Calculations on BiSb3S2Se2Te2 (space group Pm) with r2SCAN+D3(BJ) yield a volume of 29.1 A^3/atom.
With HSE06+D3(BJ), we obtain for C48H20Cl4 (space group No. 2) (pressure: 2 GPa) (remark: doubtful: the cell isn't fully relaxed) a volume of 9.2 A^3/atom. Experiment gives C48H20Cl4 (P-1) at ambient pressure a volume of 10.75 Å³/atom (200 K, diffraction).
Calculations on GaZn3Ni4Ba2 (space group No. 115) with r2SCAN yield a volume of 18.9 A^3/atom.
With rev-vdW-DF2, we obtain for Pt3SnS4Se4 (space group No. 156) (pressure: 1 GPa) a volume of 20.1 A^3/atom.
Calculations on Al6CuIr2Pt3 (space group No. 65) with vdW-DF-C09 yield a volume of 14.0 A^3/atom.
Calculations on CaAg4P2 (space group Cmmm) with r2SCAN yield a volume of 18.4 A^3/atom.
With PET-OMat-S (machine-learned potential), we obtain for CoCr3 (space group No. 223) a volume of 11.2 A^3/atom.
Calculations on Nb2AuCuAg4Te8 (space group No. 119) (pressure: 1.5 GPa) with HSE06 yield a volume of 30.4 A^3/atom.